According to PBE, BaZrCl<sub>6</sub> in R-3 has a volume per atom of 33.1 Å^3/atom.

At the r2SCAN+rVV10 level, MnGeI in P-3m1 shows a volume per atom of 25.2 Å^3/atom.

According to r2SCAN, Y<sub>2</sub>Mn<sub>2</sub>Fe<sub>15</sub> in R-3m has a volume per atom of 14.0 Å^3/atom.

At the r2SCAN+rVV10 level, CuMnO<sub>2</sub>(OH)<sub>2</sub> in Cm shows a volume per atom of 8.8 Å^3/atom.

At the r2SCAN level, MoB<sub>2</sub>O<sub>6</sub> in P2 shows a volume per atom of 12.6 Å^3/atom.

Experimentally, BeF2 (P6222) has a volume of 12.43 Å³/atom (diffraction). According to r2SCAN, BeF2 in I213 has a volume per atom of 14.4 Å^3/atom.

At the r2SCAN level, BaCu<sub>2</sub>Sn<sub>2</sub> in C2/m shows a volume per atom of 24.5 Å^3/atom.

Measurements on Li7O2Br3 (I4/mmm) find a volume of 14.66 Å³/atom (diffraction). At the PBE level, layered antiperovskite Li<sub>7</sub>O<sub>2</sub>Br<sub>3</sub> shows a volume per atom of 14.3 Å^3/atom.

According to r2SCAN+U, Al<sub>5</sub>CrO<sub>6</sub>(OH)<sub>6</sub> in P2<sub>1</sub>/m has a volume per atom of 7.5 Å^3/atom.

At the r2SCAN+U level, Sr2VTcO6 in Cmmm shows a volume per atom of 11.9 Å^3/atom.

At the r2SCAN+U+rVV10 level, Li7Fe2O2Cl9 in Immm shows a volume per atom of 16.5 Å^3/atom.

According to r2SCAN, Sr<sub>2</sub>PtCu<sub>3</sub> in P6/mmm has a volume per atom of 22.1 Å^3/atom.

At the r2SCAN level, RbAg<sub>2</sub>AsS<sub>4</sub> in I-42m shows a volume per atom of 24.4 Å^3/atom.

According to r2SCAN+rVV10, BaSr<sub>4</sub>O<sub>5</sub> in I4/mmm has a volume per atom of 17.9 Å^3/atom.

According to PBE, TaCoB4 in Cmmm has a volume per atom of 8.3 Å^3/atom.

At the PBE level, Ni12Si7 in R-3m shows a volume per atom of 12.4 Å^3/atom.

In experiments on Zr(IO3)4 (P4/n), the volume is 15.47 Å³/atom (diffraction). At the r2SCAN+rVV10 level, Zr(IO<sub>3</sub>)<sub>4</sub> in P4/n shows a volume per atom of 15.2 Å^3/atom.

At the r2SCAN level, LuScO<sub>3</sub> in R3c shows a volume per atom of 12.5 Å^3/atom.

At the r2SCAN+U level, Ag<sub>3</sub>MnF<sub>6</sub> in C2/m shows a volume per atom of 16.0 Å^3/atom.

At the r2SCAN+rVV10 level, LuAgTe<sub>2</sub> in P3m1 shows a volume per atom of 30.3 Å^3/atom.

According to PBE, LaMgCu2 in Fm-3m (no spin) has a volume per atom of 20.7 Å^3/atom.

At the r2SCAN level, NaMgMn2Se4 in I-4 shows a volume per atom of 26.7 Å^3/atom.

According to r2SCAN, Na<sub>4</sub>Cu<sub>10</sub>S<sub>9</sub> in P3m1 has a volume per atom of 17.4 Å^3/atom.

According to r2SCAN, ZrTi<sub>4</sub>N<sub>5</sub> in I4/m has a volume per atom of 10.1 Å^3/atom.